Calculated properties

1. LiScPb$_{2}$O$_{6}$ (space group R3, no. 146), neutral O$_{\mathrm{i}}$, 40 atoms/cell: WC calculated largest energy gap near the Fermi level 0.679 eV, calculated HOMO-LUMO gap 0.679 eV
2. HgAl$_{2}$Po$_{4}$ (space group I$\bar{4}$, no. 82): DFT (r2SCAN) calculated largest energy gap near the Fermi level 0.630 eV, calculated HOMO-LUMO gap 0.630 eV
3. ordered In$_{0.375}$Al$_{0.625}$P (space group R3m, no. 160): SOGGA11-X calculated largest energy gap near the Fermi level 3.752 eV, calculated HOMO-LUMO gap 3.752 eV
4. 2H-WS2 (space group P63/mmc): SCAN0 calculated largest energy gap near the Fermi level 2.350 eV, calculated HOMO-LUMO gap 2.350 eV; vs measured: band gap = 1.4 eV (indirect, bulk)
5. Mg$_{3}$V$_{2}$O$_{8}$ (space group Cmce, no. 64), Nb$_{\mathrm{V}}$, site fraction 1/4: HSE03 calculated largest energy gap near the Fermi level 4.749 eV, calculated HOMO-LUMO gap 4.749 eV; vs measured: undoped Mg3V2O8 (Cmce): optical gap = 3.85 eV (fundamental absorption boundary, optical absorption)
6. ordered CdSe$_{0.625}$Te$_{0.375}$ (space group P3m1, no. 156): DD-r2SCANH calculated largest energy gap near the Fermi level 1.280 eV, calculated HOMO-LUMO gap 1.280 eV
7. cubic BaSnO$_{3}$ (space group Pm$\bar{3}$m, no. 221): WC calculated largest energy gap near the Fermi level 0.465 eV, calculated HOMO-LUMO gap 0.465 eV; vs measured: band gap = 3.1 eV (perovskite)
8. KLiZnTe$_{2}$ (space group I$\bar{4}$m2, no. 119), neutral Li$_{\mathrm{i}}$, 25 atoms/cell: hybrid DFT (HSE06) calculated largest energy gap near the Fermi level 2.092 eV, calculated HOMO-LUMO gap 0.000 eV
9. K2Zn3O4 (space group C2/c): DD-PBE0 calculated largest energy gap near the Fermi level 4.178 eV, calculated HOMO-LUMO gap 4.178 eV
10. Cd6SSe2Te3 (space group C222): hybrid DFT (HSE06) calculated largest energy gap near the Fermi level 1.329 eV, calculated HOMO-LUMO gap 1.329 eV
11. LiLa2AuO2Te2 (space group P-4m2): DD-RSH-CAM+SOC calculated largest energy gap near the Fermi level 2.139 eV, calculated HOMO-LUMO gap 2.139 eV
12. Pb$_{3}$O$_{4}$ (space group Pbam, no. 55), Pt$_{\mathrm{Pb}}$ (site 2 of 2), site fraction 1/12: BEEF-vdW calculated largest energy gap near the Fermi level 0.490 eV, calculated HOMO-LUMO gap 0.490 eV; vs measured: undoped Pb3O4 (P42/mbc): band gap = 2.1 eV (powder, optical)